monoclinic zirconium oxide (space group #14), (010) slab, film thickness 7.8 Å | DFT-PBEsol | conduction band minimum below the vacuum level: 1.5 eV; vs measured: ZrO2 (phase not stated): electron affinity = 2.4 eV
scheelite-type NaO4I (space group #88), (001) slab, film thickness 8.8 Å | SCAN | conduction band minimum below the vacuum level: 6.0 eV
tetragonal Mg3ZnO4 (space group #123), (110) slab, film thickness 4.2 Å | DFT-PBEsol | conduction band minimum below the vacuum level: 2.6 eV
Rh2O3(II)-type aluminium oxide, (010) slab, film thickness 4.8 Å | optB88-vdW | conduction band minimum below the vacuum level: 4.2 eV; vs measured: Al2O3 (phase not stated): electron affinity = 1.92 eV
rhombohedral InGaPSb (space group #160), (11-20) slab, film thickness 6.4 Å | DFT (LDA) | conduction band minimum below the vacuum level: 4.9 eV
CuPt-ordered GaAlAs2 (space group #160), (11-20) slab, film thickness 10.1 Å | HSE06@PBE | conduction band minimum below the vacuum level: 4.1 eV
alpha-stannous oxide, two-dimensional (2D) nanosheet, 1L nanosheet | PBE+D3(BJ) | conduction band minimum below the vacuum level: 2.4 eV; vs measured: SnO (P4/nmm): electron affinity = 3.8 eV (printed film about 4 nm thick, UPS)
trigonal Al2GaNP2 (space group #156), (11-20) slab, film thickness 7.3 Å | PBE+D4 | conduction band minimum below the vacuum level: 4.2 eV
monoclinic Ge2SiP3 (space group #8), two-dimensional (2D) nanosheet, N = 2 layers | DFT (LDA) | conduction band minimum below the vacuum level: 4.3 eV
scotlandite (lead(II) sulfite), (010) slab, film thickness 5.4 Å | PBE+rVV10L | conduction band minimum below the vacuum level: 2.9 eV
wurtzite indium(III) phosphide, (10-10) slab, film thickness 14.2 Å | RPBE+D3 | conduction band minimum below the vacuum level: 3.9 eV; vs measured: InP (cubic, F-43m): electron affinity = 4.4 eV
o-hafnium dioxide (space group #29), (100) slab, film thickness 10.4 Å | DFT-PBEsol | conduction band minimum below the vacuum level: 3.1 eV; vs measured: HfO2 (phase not stated): electron affinity = 2.7 eV
rhombohedral Pb5S3SeTe (space group #160), (11-20) slab, film thickness 6.4 Å | HSEsol | conduction band minimum below the vacuum level: 3.9 eV
2H-tungsten disulphide (space group #194), two-dimensional (2D) nanosheet, N = 2 layers | rev-vdW-DF2 | conduction band minimum below the vacuum level: 4.1 eV; vs measured: WS2 (R3m): electron affinity = 3.62 eV (film, 1 layer, inverse photoemission with UPS)
trigonal InAlSbAs (space group #156), (11-20) slab, film thickness 15.3 Å | vdW-DF-C09 | conduction band minimum below the vacuum level: 4.3 eV
orthorhombic CdBiS2Cl (space group #62), (001) slab, film thickness 6.3 Å | DFT-PBEsol | conduction band minimum below the vacuum level: 4.4 eV